1. tetragonal PbTiO3 in P4mm: DFT-PBE density ρ 7.146 g/cm^3, mean distance to the closest neighbouring atom 1.990 Å, lattice parameter a 3.840 Å, c-axis length 4.775 Å, shortest interatomic distance involving Pb 2.482 Å [lab value: density = 7.78 g/cm³ (ceramic), a = 3.904, c = 4.151 Å (tetragonal)]
2. TiWNS in P-6m2: PET-OMat-S (machine-learned potential) (remark: without LO-TO splitting) highest optical phonon frequency at Γ 541 cm-1
3. TaRuIrCo in Pmmm, -0.8% strain applied along the [100] axis: DFT-PBEsol average DOS within approximately ±0.2 eV of the Fermi level 0.892 states/eV per atom, mean carrier speed at the Fermi energy 3.797 10⁵ m/s, elastic strain energy 0.733 meV per atom, uniaxial tensile stress (negative in compression) -1.986 GPa
4. PbGeO3 in R32: DFT-PBE calculated band gap 1.01 eV [lab value: PbGeO3 (phase not stated): optical gap = 3.94 eV (powder, nanostructure, flower-like microstructures of nanorods 100-300 nm wide, optical absorption edge)]
5. SnWO5 in I4mm: DFT (LDA) (remark: doubtful) volume 18.4 Å3/atom
6. AlB2-type CaSi2 in P6/mmm: PBE+D3(BJ) (remark: doubtful) mean carrier speed at the Fermi energy 6.505 10⁵ m/s
7. beta-BiI: HSE06@PBE calculated min. direct gap 1.139 eV [lab value: band gap = 0.14 eV (ARPES on cleaved)]
8. WSe3 in P4/nmm: DFT-PBE formation enthalpy 0.14 eV atom⁻¹
9. AlGa3N4 in P-43m: GW (G₀W₀@PBE) calculated band gap 3.45 eV [lab value: AlGa3N4 (alloy, P63mc): band gap = 3.95 eV (film, 106 nm, 300 K, spectroscopic ellipsometry)]
10. EuInGa2 in I41/amd: PBE+U net spin moment 1.80 μB/atom
11. LiZnP in F-43m, +0.5% uniaxial strain along [001]: PET-OMat-S (machine-learned potential) elastic strain energy 0.155 meV per atom, uniaxial tensile stress (negative in compression) 0.618 GPa
12. K3FeSi2O7 in P63/mmc: PBE+U net spin moment 0.39 μB/atom